Calculated properties

| Compound | Space group | System | Functional | Remark | Result | experimental value |
|---|---|---|---|---|---|---|
| WCo7 | Fm-3m | - | GGA-PBEsol | - | unit-cell edge length a 7.032 angstrom; ρ 11.39 g/cm3; average nearest-neighbor distance ⟨d_NN⟩ 2.486 angstrom; minimum first-shell distance around W 2.486 angstrom; maximum distance from W to its first-shell neighbors 2.486 angstrom | - |
| Pb₂BiTaO₆ | C2/m | -3% biaxial (100) strain at constant perpendicular cell length | GGA-PBEsol | doubtful | E(ε) − E(0) 30.48 meV/atom | - |
| TiMoPt₄Ag₂ | P4̄m2 | cell parameters taken from TiMoCo₄Ag₂ | GGA-PBEsol | - | DOS near E_F (about ±0.2 eV) 1.099 states/eV per atom | - |
| Ti₇AlN₂ | Fm3̄m | - | r²SCAN | - | unit-cell edge length a 8.275 angstrom; ρ 4.572 g/cm3; average nearest-neighbor distance ⟨d_NN⟩ 2.240 angstrom | - |
| MnIrCoAl | P4/nmm | - | LDA | - | net magnetic moment μ 1.03 μ_B/atom | - |
| Pb₂SrCaSe₄ | P2/m | - | GGA-PBEsol | - | mean atomic volume 28.3 Å3/atom | - |
| Cs₂LiMnI₆ | P3̄m1 | - | PBEsol+DMFT | - | largest long-lived d-shell local moment in the paramagnetic state 4.418 Bohr magnetons; maximum short-time (τ = 0) d-shell moment 4.496 Bohr magnetons | - |
| SiW2AlC2 | P63/mmc | - | SevenNet-l3i5 (machine-learned potential) | - | frequency of the lowest Γ-point optical mode (negative values denote imaginary frequencies) -349.7 1/cm | - |
| MoWAl₁₀ | P312 | - | EAM (force field) | - | Voigt–Reuss–Hill shear modulus 20.60 GPa; Young's modulus (Voigt–Reuss–Hill average) 56.21 GPa; C11 106.7 GPa; C12 60.77 GPa; C13 45.20 GPa; C33 106.8 GPa | - |
| LuFeZn₄ | F4̄3m | - | rMS-RPBEl | - | DOS near E_F (about ±0.2 eV) 0.271 states/eV per atom; spin polarization ratio near the Fermi energy -74.27 %; maximum local spin moment 1.838 Bohr magnetons | - |
| SeBr₃ | Cm | - | r2SCAN+D3(BJ) | - | mean atomic volume 31.4 Å3/atom | - |
| C₈H₁₀N₂ | P2₁/c | - | rVV10 | - | mean atomic volume 8.6 Å3/atom | volume = 9.35 Å³/atom (295 K, diffraction) |
| AlGaN₂ | P3m1 | +2.4% [0001] uniaxial strain, lateral dimensions fixed | GGA-PBEsol | - | frequency of the lowest Γ-point optical mode (negative values denote imaginary frequencies) 180.6 1/cm; average electronic part of the relative permittivity 5.227; orientationally averaged refractive index in the long-wavelength limit 2.286; double refraction (n_e − n_o) 0.058 | Al0.5Ga0.5N (alloy, P63mc): electronic permittivity = 4.4 (film, in the basal plane, infrared ellipsometry) |
| MgVS₂ | C2/m | - | r²SCAN | - | hole conductivity effective mass (directional harmonic mean) 1.360 m_e; Voigt–Reuss–Hill shear modulus 58.35 GPa; Young's modulus (Voigt–Reuss–Hill average) 143.4 GPa; maximum zone-centre phonon frequency ω_max of the modelled cell 318.0 1/cm; maximum local spin moment 2.542 Bohr magnetons; Poisson's ratio from the Hill-averaged bulk and shear moduli 0.229 | - |
| Lu6PdIn2 | P-62m | on the lattice of Y6PdIn2 | r²SCAN | - | average nearest-neighbor distance ⟨d_NN⟩ 3.124 angstrom; mean radius of the first coordination shell around the lutetium site 3.452 angstrom | - |
| Sr₃Rh₇Cu₂ | R3̄m | under an applied pressure of 5 GPa | r²SCAN | - | calculated E_gap 0.00 eV | - |
| MnRu₂Li | Fm3̄m | - | LDA | not the ground state | DOS near E_F (about ±0.2 eV) 1.065 states/eV per atom; ⟨v_F⟩ 2.603 10⁵ m/s; maximum local spin moment 0.000 Bohr magnetons | - |
| Li₃N | P6/mmm | - | HSE | - | calculated E_gap 2.06 eV | band gap = 2.2 eV (300 K) |
| Pt₈Sn | I4/mmm | biaxial ε_∥ = +0.8%, (110) plane | PET-OMat-S (machine-learned potential) | - | mean atomic volume 16.1 Å3/atom | - |
| InAl₆As₃Sb₄ | R3m | - | MGGAC | doubtful | electron effective mass 0.39 m_e | - |
| Sc₂SbS | R3̄m | - | HSE | - | Debye characteristic temperature from elastic data 403.0 K | - |
| Lu₂AlNbO₇ | Cm | biaxial ε_∥ = -0.8%, (001) plane | r²SCAN | - | E(ε) − E(0) 1.465 meV/atom; half-trace of the in-plane stress tensor (compression negative) -1.725 GPa | - |
| Sr₂Al₂O₅ | P4/mmm | - | GGA-PBEsol | doubtful | hole conductivity effective mass (directional harmonic mean) 0.946 m_e | - |
| MnMoIr₆ | P6̄m2 | ↑↑↓ | GGA-PBEsol | - | maximum local spin moment 2.573 Bohr magnetons; energy relative to the ferromagnetically initialized state 71.09 meV per Mn atom; DOS near E_F (about ±0.4 eV) 0.859 states/eV per atom; spin polarization ratio near the Fermi energy 10.84 % | - |